formula; symmetry; case; experiment; theory; remark; mean atomic volume [Å^3/atom]
Au2 Pd2 Sb1 Sn1; R3m; -; -; SG4; -; 20.3
Ca1 Cd1 Se5 Zn3; Imm2; -; -; r2SCAN+rVV10; -; 25.7
Al1 B1 Ga2 Sb4; P3m1; (0001) biaxial strain, ε = +2%; -; hybrid DFT (HSE06); -; 27.0
Ge4 S2 Se1 Te1; R3m; -; -; MACE-MPA-0 (machine-learned potential); doubtful: the cell's symmetry or starting geometry may have kept it from a lower structure; 22.4
Ba1 Ga2 Ge2; I4/mmm; -; -; HISS+SOC; -; 23.5
H1 Rb1 Sn1; P2_1/m; -; -; DFT (PBEsol); -; 29.1
Ba1 O6 Sr1 Te1 Zn1; Cm; -; -; DFT (r2SCAN); -; 13.1
C2 Ge2 Si3; R3m; at p = 2 GPa; -; GFN1-xTB (tight binding); -; 16.1
C1 Hf3 N3 Ti1; I4mm; -; -; DFT (PBEsol); -; 11.2
Ag1 Cu1 Mg4; P4/mmm; -; -; DFT (r2SCAN); -; 18.4
Al2 S1 Se3 Tl2; P3m1; (0001) biaxial strain, ε = -1%; -; HISS; -; 22.4
stannite-type CuMn2InSe4; I-42m; (001) biaxial strain, ε = -0.75%; -; SevenNet-0 (machine-learned potential); -; 25.5
Ag2 Se3 Si1; P2_1/c; -3.6% uniaxial strain parallel to [010]; -; hybrid DFT (HSE06); -; 24.7
Bi1 S3 Se1 Tl2 Y1; Pm; -; -; PET-OMAD-S (machine-learned potential); -; 26.3
Se2 Te2 W1 Zr1; P3m1; -; -; rVV10; -; 26.0
iron diboride; Pnma; at p = 15 GPa; FeB2 (P6/mmm) at ambient pressure: volume = 8.12 Å³/atom (diffraction); DFT (r2SCAN); -; 6.8